layered perovskite Sr₂RuO₄
functional: r2SCANh
Debye temperature (Θ_D): 503 K
lab value: Debye temperature 414 K (polycrystal, calorimetric)

HfRh intermetallic in No. 221
functional: DFT (PBEsol)
E_f: -0.83 eV/atom
lab value: formation enthalpy -191.6 kJ/mol (experimental value quoted from Topor and Kleppa)

spinel ZnGa₂O₄
functional: r2SCAN meta-GGA
atomic volume: 10.3 Å3/atom

copper metaborate CuB₂O₄, using the r²SCAN-relaxed structure
functional: r2SCAN with independent particles and HSE06's gap, where absorption reaches 1 per μm
computed optical bandgap: 3.87 eV
lab value: optical gap 4.0 eV (roughly, the edge of charge-transfer absorption, at an unstated temperature)

Li₃NiCoMnO₆ in No. 5
functional: PBE0
computed band gap: 4.23 eV

perovskite KZnF₃ in No. 221
functional: r2SCAN0
E_f: -2.94 eV/atom

thiospinel CuV₂S₄
functional: HSE06+D3
magnetic moment: 0.44 Bohr magnetons per atom

zinc-blende BP in F-43m
functional: r2SCAN meta-GGA
remark: of the electrons alone, at long wavelengths
refractive index: 2.96
linear birefringence: 0.000
lab value: refractive index 3.1 (at 589 nm)

cubic SrTiO₃
functional: revTPSS
rigidity modulus μ of the isotropic aggregate: 118 GPa
orientation-averaged Young's modulus: 290 GPa
isotropic Poisson's ratio: 0.232
single-crystal elastic constant C11: 342 GPa
single-crystal elastic constant C12: 99.6 GPa
single-crystal elastic constant C13: 99.6 GPa
lab value: shear modulus 116.8 GPa, Young's modulus 285 GPa, Poisson's ratio 0.23, C11 318 GPa (single crystal), C12 102 GPa (cubic perovskite, single crystal, 300 K, resonant ultrasound spectroscopy)

InCl3 in C2/m
functional: vdW-DF2
lattice parameter a: 6.655 Å
b lattice parameter: 11.499 Å
cell length c: 6.418 Å
β angle: 109.86 degrees
lab value: a = 6.415, b = 11.09, c = 6.292 Å (229.99 K, X-ray diffraction, on the paper's own axes)

RbClO₃ in No. 160
functional: r2SCANh
remark: the highest polar mode's
ω_TO(Γ): 977 cm^-1

AuBe5-type ZrNi5 in F-43m
functional: vdW-DF3-opt2
atomic volume: 12.3 Å3/atom

lanthanum germanide La₅Ge₃ in No. 193
functional: HSE06 hybrid DFT
magnetic moment: 0.00 Bohr magnetons per atom

bcc Cs
functional: revPBE
remark: from a calculation that gave no moduli
single-crystal elastic constant C11: 1.8 GPa
single-crystal elastic constant C12: 1.6 GPa
single-crystal elastic constant C13: 1.6 GPa
single-crystal elastic constant C33: 1.8 GPa
single-crystal elastic constant C44: 1.2 GPa
single-crystal elastic constant C66: 1.2 GPa
lab value: C11 2.47 GPa (bcc, single crystal, 78 K), C12 2.06 GPa (cubic, single crystal, 78 K), C44 1.48 GPa (bcc, single crystal, 78 K)

Sr2SnSe5 in P21212
functional: optB86b-vdW
computed band gap: 0.81 eV

PbCl2-type BaI₂
functional: r2SCAN+D3
E_f: -2.11 eV/atom
lab value: formation enthalpy -602 kJ/mol (298 K)